compound; space group; case; theory; remark; result; expt.
Y₄PdBr₅; #12; -; optB86b-vdW; -; volume 29.1 Å³ per atom; -
BeZnB₄C₄; #6; -; r²SCAN; -; volume 8.8 Å³ per atom; -
Cs₂LiInF₆; #225; -; r²SCAN; without LO-TO splitting; highest zone-center phonon 455 cm⁻¹; -
YCuMgTe₃; #160; -; r²SCAN; -; magnetic moment 0.00 μB per atom; -
Sc(OH)₂Br; #54; -; r2SCAN+rVV10; -; "density 3.12 g/cm³; energy above competing phases 54 meV/atom; cohesive energy 4.72 eV/atom"; -
Rb₂Ag₂SiS₄; #70; -; r2SCAN, on the structure from r2SCAN+rVV10, of the electrons alone; -; "refractive index in r2SCAN 2.082; birefringence in r2SCAN 0.190"; -
HfZrI₄; #6; -; HSE; -; volume 36.3 Å³ per atom; -
MgAl₂S₄ (magnesium thioaluminate); #74; -; r²SCAN; -; calculated band gap 2.05 eV; MgAl2S4 (Pnma): optical gap = 4.33 eV (at 13 K, by optical absorption, on a single crystal)
CaNi2Pt3; P6/mmm; -; r²SCAN; -; volume 16.4 Å³ per atom; -
V₂CrB₆; #191; spin-restricted; r²SCAN; -; formation energy -0.59 eV per atom; -
Gd4IrAu3; Im-3m; -; r²SCAN; -; bulk modulus 100 GPa; -
LaMn₂As₂; #139; -; GGA-PBE; -; formation energy -0.68 eV per atom; -
CuFeO2; I-42d; -; r²SCAN; -; volume 11.6 Å³ per atom; CuFeO2 (R-3m): volume = 11.41 Å³/atom (diffraction)
Ca₂Fe₃O₈; #12; -; r²SCAN; -; "density 4.07 g/cm³; energy above competing phases 50 meV/atom; cohesive energy 5.17 eV/atom"; -
LuGaF₆; #225; -; r²SCAN; -; magnetic moment 0.00 μB per atom; -
Ba₂SrCl₆; #189; -; r2SCAN+rVV10; -; "density 3.88 g/cm³; cohesive energy 4.59 eV/atom"; -